Computed values

Experimentally, unstrained AuLu (Pm-3m) has a volume of 21.35 Å³/atom (diffraction). CsCl-type AuLu ((001) plane strained biaxially by +3%) was studied in r2SCAN, where its volume equals 22.1 Å³ per atom. Within PBE, MgZnSe2 in P-4m2 is found to have a volume of 25.2 Å³ per atom. Experimentally, unstrained TiSi2 (Fddd) has a plasma energy of 4.2 eV (optical). Within PBEsol, C54 titanium disilicide in Fddd ([010] axis strained uniaxially by +1.5%) is found to have a density of states within about 0.2 eV of the Fermi level of 0.368 states/eV per atom, a Drude plasma energy (mean over directions) of 5.138 eV, a resistivity times mean free path, ρλ (mean over directions) of 12.12 10⁻¹⁶ Ω m², an energy relative to the unstrained cell of 3.113 meV/atom and a uniaxial stress, positive in tension of 4.681 GPa. antiperovskite Ca3NBi in Pm-3m was studied in PET-OMAD-S (machine-learned potential) (remark: without LO-TO splitting), where its highest zone-center phonon equals 312 cm⁻¹.